DFT results

Compound	Space group	System	Functional	Remark	Result	experiment
MgRu4V3	Im-3m, no. 229	-	r2SCAN	-	density 8.92 g/cm³; energy above competing phases 54 meV/atom; cohesive energy 5.41 eV/atom; states at Fermi level 0.59 per eV per atom	-
O4PbTi	Cmmm, no. 65	-	r2SCAN+rVV10	-	energy of formation -2.15 eV per atom	-
indium(I) chloride (InCl)	Cmcm, no. 63	(111) face	r2SCAN	-	surface energy 0.10 J/m²	-
Pd3Pt5Au4	P-1	(001) surface, slab: large	r2SCAN	-	adsorption energy of O by r2SCAN 2.68 eV; adsorption energy of OOH by r2SCAN 4.20 eV; adsorption energy of O less that of OOH by r2SCAN -1.52 eV	-
Na2USiO6	P42/m	-	HSE06	-	computed band gap 4.18 eV	-
Al2Cu2SeTe3	C2, no. 5	-	HSE06	-	net moment 0.00 μB per atom	-
KH2S3	P-1	-	r2SCAN	-	shear modulus 3 GPa; Young's modulus 8 GPa	-
Ge3Ni2Zn	R-3m, no. 166	(0001) face, no spin	r2SCAN	-	work function 4.76 eV	-
V6Cd3C4	P-31m	(0001) surface	r2SCAN	-	work function 4.41 eV	-
Cu3Ti2Ta2O12	Pn-3	-	r2SCAN+U	-	computed band gap 1.93 eV	-
Ba7Ca8NiO32	P1, no. 1	-	PBE0	-	volume 14.8 Å³ per atom	-
Ca3Pd2RhSr3	P-62m, no. 189	-	BEEF-vdW	-	volume 29.9 Å³ per atom	-
O16Sb5Ta3	P1, no. 1	-	r2SCAN	-	binding energy of a hydrogen-like donor 7.5 meV; orbital radius of a hydrogen-like donor 18.2 Å; static permittivity that screens a point charge 47.3	-
AlCuPd2	I4/mmm, no. 139	(101) face	r2SCAN	-	surface energy 1.82 J/m²	-
AlHf2Ti	I4/mmm, no. 139	(100) face	r2SCAN	-	work function 3.87 eV	-
Ca3Ge2Ir3Lu3PtSi4	Cm, no. 8	-	r2SCAN	-	net moment 0.00 μB per atom	-
Sr3La4O9	C2/c	-	a learned potential, on a structure that the potential relaxed and DFT didn't	-	volume by a learned potential, on a structure that it relaxed and DFT didn't 18.47 Å³ per atom; formation energy by a learned potential, on a structure that it relaxed and DFT didn't -3.335 eV per atom; energy above rivals by a learned potential, on a structure that it relaxed and DFT didn't 164 meV per atom	-
KP2S6Sb	P21, no. 4	-	HSE06	-	computed band gap 3.17 eV	optical gap = 2.9 eV (give or take 0.1, at room temperature, by diffuse reflectance, on a powder)
corundum-type titanium sesquioxide	-	(01-12) face	r2SCAN	on (01−12), C next to Ti, H to O	barrier to splitting gaseous CH4 in r2SCAN 1.28 eV; barrier to splitting adsorbed CH4 in r2SCAN 1.49 eV; transition-state energy for splitting CH4 in r2SCAN 1.28 eV; energy of CH4's fragments side by side in r2SCAN 1.05 eV	-
BNiRh2Sc	P4/mmm, no. 123	(001) face, no spin	r2SCAN	-	surface energy 2.35 J/m²	-
C20GeSi19	Pm, no. 6	-	DD-RSH-CAM	-	computed band gap by DD-RSH-CAM 3.28 eV	-
Be8PdTe32Zn23	C2, no. 5	-	HSEsol	-	energy of formation -0.53 eV per atom	-
Nb2O8RbTa	P2/c, no. 13	-	r2SCAN	-	bulk modulus 74 GPa	-
K3Mg2Cl7	I4/mmm	-	r2SCAN+rVV10	-	energy of formation -2.28 eV per atom	-
Co2Sn3Te3	P21/c	-	r2SCAN+rVV10	-	energy of formation -0.23 eV per atom	-
Li2PdZn	F-43m, no. 216	-	r2SCAN	-	shear modulus 21 GPa; Young's modulus 57 GPa	-
Ag3NbS4	P-43m, no. 215	-	r2SCAN+rVV10	-	energy of formation -0.51 eV per atom	-
Cs2Pd3Te4	Fmmm, no. 69	-	a fit to the RPA's screening (on r2SCAN's bands)	-	inverse range of the screening 1.17 Å⁻¹	-
C4Hg5Mo4Nb2Pd	R-3m, no. 166	-	r2SCAN	-	bulk modulus 139 GPa	-
Ba3Hf4O12Sr	Im-3m, no. 229	-	r2SCAN	-	energy of formation -3.67 eV per atom	-
bismuth disulfide (BiS2)	C2/m, no. 12	-	the study of doping limits (r2SCAN+rVV10, against HSE06's band edges)	-	n-type doping limit below the conduction-band bottom 0.52 eV	-
Hf9LiMg2N12	P-3m1, no. 164	-	r2SCAN	-	bulk modulus 258 GPa	-